CsV2O5 (P21/c): theory against experiment

Density
- lab: 3.87 g/cm³ (monoclinic)
- calculated, r2SCAN+U: 3.79 g/cm³

Volume
- lab: 16.89 Å³/atom (diffraction)
- calculated, r2SCAN+U: 17.26 Å³/atom